We ran r2SCAN on W₃NbMo₂Ru₃Ni₃ (P1̄, no. 2) and found that its ω_max(Γ) of the simulation cell is 255.7 cm-1 and its ΔE_mix vs. Pmmm WMoRuNi and Pmmm WNbRuNi is -4.606 meV/atom.

When Mg2SeTe (R3m) is calculated with SCAN (remark: doubtful: it includes the strain energy of another functional's geometry), the formation energy per atom is -1.19 eV atom⁻¹.

We ran PBEsol on Zr2Al (Amm2) and found that its volume per atom is 20.5 Å³ per atom.

When Lu₂WO₆ (I4̄2m, no. 121) is calculated with PBEsol (remark: doubtful), the direction-averaged hole mass m_h (harmonic mean) is 2.021 m_0.

When NaLa₂TaS₆ (R3, no. 146) is calculated with AM05, the direction-averaged hole mass m_h (harmonic mean) is 0.712 m_0.

When TaIr₅ (C2/m, no. 12) is calculated with PBEsol, the bulk modulus B is 358 GPa.

When Rh2AuAl (P4/mmm) is calculated with r2SCAN, the density ρ is 12.22 g/cc, the mean NN distance is 2.667 Å, the length of lattice vector a is 4.306 Å, the unit-cell edge length c is 3.148 Å and the avg. NN distance at the Au site (8 neighbors) is 2.667 Å.

When unstrained WSe2 (phase not stated) is measured, the band gap is 1.2 eV (layer-type structure). When 3R-WSe2 (R3m) (-0.5% biaxial strain in the (0001) plane) is calculated with RS-DDH, the computed band gap is 1.45 eV.

Experimentally, GaP (wurtzite, P63mc) has a band gap of 2.13 eV (nanostructure, 4 K). We ran M06-SX on wurtzite GaP ((101̄0) biaxial strain, ε = -1.5%) and found that its computed band gap is 2.02 eV.

When K₂CuF₂Br₂ (C2/m, no. 12) is calculated with r2SCAN, the volume per atom is 22.5 Å³ per atom.

When Fe2CrCSn (P4/mmm) (+1.5% uniaxial strain along [001]) is calculated with HSE06 (remark: doubtful; without LO-TO splitting), the highest phonon wavenumber at q = 0 (without LO–TO splitting) is 594 cm-1.

When HfSb2 (P4/nmm) (+2.25% shear strain between [110] and [001]) is calculated with WC, the near-Fermi-level density of states (DOS, window half-width ≈ 0.2 eV) is 0.367 states/eV per atom.